GGA-PBE predicts that Ni<sub>3</sub>Pt [Pmmm, orthorhombic] (+2.4% [010] uniaxial strain) has a N(E) within ~0.2 eV of E<sub>F</sub> of 1.558 states/eV per atom, a spin polarization near E<sub>F</sub> of -69.99 % and a largest single-site spin moment (m<sub>max</sub>) of 0.672 Bohr magnetons. GGA-PBE gives Zr2Ga3Al3 [I-4m2] (+1.6% biaxial strain in the (001) plane) a N(E) within ~0.2 eV of E<sub>F</sub> of 0.279 states/eV per atom. GGA-PBEsol predicts that Al<sub>5</sub>NbTi<sub>2</sub> [Pmm2, orthorhombic] has a N(E) within ~0.2 eV of E<sub>F</sub> of 0.506 states/eV per atom. PW91 gives a two-dimensional crystal of MoPtS<sub>4</sub> a N(E) within ~0.2 eV of E<sub>F</sub> of 0.790 states/eV per atom. GGA-PBE gives FeSi [P213] (on the lattice of RuSi) a N(E) within ~0.2 eV of E<sub>F</sub> of 0.902 states/eV per atom, a spin polarization near E<sub>F</sub> of -75.96 % and a largest single-site spin moment (m<sub>max</sub>) of 1.195 Bohr magnetons. GGA-PBEsol predicts that Ru<sub>2</sub>Ta<sub>3</sub> [P4/mmm, tetragonal] (biaxially strained by -1% in the (100) plane) has a N(E) within ~0.2 eV of E<sub>F</sub> of 0.920 states/eV per atom, an energy difference ΔE with respect to the unstrained lattice of 0.103 meV per atom and an avg. in-plane stress (+ = tension) of -0.250 GPa. WC gives Nb<sub>2</sub>P<sub>3</sub>Ta [Immm, orthorhombic] a N(E) within ~0.2 eV of E<sub>F</sub> of 0.681 states/eV per atom. optB86b-vdW gives Ag<sub>2</sub>NiSn [P4/nmm, tetragonal] (biaxially strained by -4.5% in the (001) plane) a N(E) within ~0.2 eV of E<sub>F</sub> of 0.519 states/eV per atom. When Co2LaP2 (I4/mmm) is measured, the ordered moment is 0.44 μB (tetragonal ThCr2Si2-type, for Co, neutron powder diffraction). DFT-LDA predicts that ThCr2Si2-type Co<sub>2</sub>LaP<sub>2</sub> has a N(E) within ~0.2 eV of E<sub>F</sub> of 0.789 states/eV per atom and a largest single-site spin moment (m<sub>max</sub>) of 0.001 Bohr magnetons. GGA-PBEsol predicts that CHfNNb [R3m, rhombohedral] (in the unit cell of VHfCN) has a N(E) within ~0.2 eV of E<sub>F</sub> of 0.290 states/eV per atom and an average Fermi velocity of 7.537 10⁵ m/s. r2SCAN+rVV10 predicts that AlB<sub>3</sub>N<sub>2</sub>P<sub>2</sub> [P3m1, trigonal] has a N(E) within ~0.2 eV of E<sub>F</sub> of 0.153 states/eV per atom. GGA-PBEsol gives Co<sub>8</sub>PdRu [P2/m, monoclinic] a N(E) within ~0.2 eV of E<sub>F</sub> of 1.244 states/eV per atom, a spin polarization near E<sub>F</sub> of -42.04 % and a largest single-site spin moment (m<sub>max</sub>) of 1.775 Bohr magnetons. GGA-PBE predicts that RuW<sub>7</sub> [Im-3m, cubic] (-1.6% [111] uniaxial strain) has a N(E) within ~0.2 eV of E<sub>F</sub> of 0.676 states/eV per atom. GGA-PBE gives rock-salt LaS [Fm-3m, cubic] (1.5 GPa) a N(E) within ~0.2 eV of E<sub>F</sub> of 0.464 states/eV per atom and an average Fermi velocity of 8.601 10⁵ m/s. PBE+SOC gives TaNbC2 [P-3m1] (on the lattice of TaMoC2) a N(E) within ~0.2 eV of E<sub>F</sub> of 0.682 states/eV per atom and an average Fermi velocity of 3.614 10⁵ m/s. GGA-PBEsol gives Al<sub>2</sub>BiRuSe<sub>6</sub> [R3, rhombohedral] (5 GPa) a N(E) within ~0.2 eV of E<sub>F</sub> of 0.446 states/eV per atom. DFT-LDA predicts that CuInNi [P3m1, trigonal] has a N(E) within ~0.2 eV of E<sub>F</sub> of 0.509 states/eV per atom. LAK gives AgOTeY [P3m1, trigonal] a N(E) within ~0.2 eV of E<sub>F</sub> of 0.243 states/eV per atom and an average Fermi velocity of 2.734 10⁵ m/s. rev-vdW-DF2 gives In2GaSeS3 [P3m1] (+1.5% uniaxial strain along [11-20]) a N(E) within ~0.2 eV of E<sub>F</sub> of 0.430 states/eV per atom, an energy difference ΔE with respect to the unstrained lattice of 0.109 meV per atom and a uniaxial stress (+ tensile, − compressive) of 0.398 GPa. GGA-PBEsol predicts that Ag<sub>7</sub>Cd [Cmmm, orthorhombic] (biaxially strained by +2% in the (010) plane) has a N(E) within ~0.2 eV of E<sub>F</sub> of 0.259 states/eV per atom and an avg. in-plane stress (+ = tension) of 1.593 GPa. GGA-PBEsol predicts that C<sub>4</sub>Ta<sub>3</sub>Zr [R-3m, rhombohedral] has a N(E) within ~0.2 eV of E<sub>F</sub> of 0.282 states/eV per atom. r2SCAN meta-GGA gives CoNiPbS<sub>4</sub> [Cm, monoclinic] a N(E) within ~0.2 eV of E<sub>F</sub> of 0.485 states/eV per atom. r2SCAN+rVV10 predicts that CNNbV [Pmm2, orthorhombic] has a N(E) within ~0.2 eV of E<sub>F</sub> of 0.516 states/eV per atom. rSCAN predicts that Co<sub>3</sub>Fe<sub>3</sub>Pt<sub>2</sub> [Pmmm, orthorhombic] (+0.75% [100] uniaxial strain) has a N(E) within ~0.2 eV of E<sub>F</sub> of 0.721 states/eV per atom, a spin polarization near E<sub>F</sub> of -62.49 % and a largest single-site spin moment (m<sub>max</sub>) of 3.050 Bohr magnetons. DFT-LDA gives B2 W<sub>0.5</sub>Mo<sub>0.5</sub> (-4.5% [111] uniaxial strain) a N(E) within ~0.2 eV of E<sub>F</sub> of 0.520 states/eV per atom, an energy difference ΔE with respect to the unstrained lattice of 38.19 meV per atom and a uniaxial stress (+ tensile, − compressive) of -18.80 GPa. GGA-PBEsol gives C<sub>4</sub>Pb<sub>4</sub>PtSn [P3m1, trigonal] a N(E) within ~0.2 eV of E<sub>F</sub> of 0.433 states/eV per atom. PBEsol+D3(BJ) gives SrCd [Pm-3m] a N(E) within ~0.2 eV of E<sub>F</sub> of 0.645 states/eV per atom and an average Fermi velocity of 5.970 10⁵ m/s. PW91 predicts that antifluorite Be<sub>2</sub>Si (biaxially strained by +1% in the (001) plane) has a N(E) within ~0.2 eV of E<sub>F</sub> of 0.131 states/eV per atom. DFT-LDA predicts that TiPdSi2 [P4/mmm] has a N(E) within ~0.2 eV of E<sub>F</sub> of 0.452 states/eV per atom and an average Fermi velocity of 4.365 10⁵ m/s. optB88-vdW gives GaNi<sub>6</sub>Si [P4/mmm, tetragonal] (+2% [110] uniaxial strain) a N(E) within ~0.2 eV of E<sub>F</sub> of 0.917 states/eV per atom. GGA-PBE predicts that RuNiGeSi [P21/m] (+4.5% biaxial strain in the (010) plane, other dimensions held) has a N(E) within ~0.2 eV of E<sub>F</sub> of 0.415 states/eV per atom, an energy difference ΔE with respect to the unstrained lattice of 64.55 meV per atom and an avg. in-plane stress (+ = tension) of 14.84 GPa. DFT-LDA predicts that CdS<sub>3</sub>Sn [R3m, rhombohedral] has a N(E) within ~0.2 eV of E<sub>F</sub> of 0.250 states/eV per atom.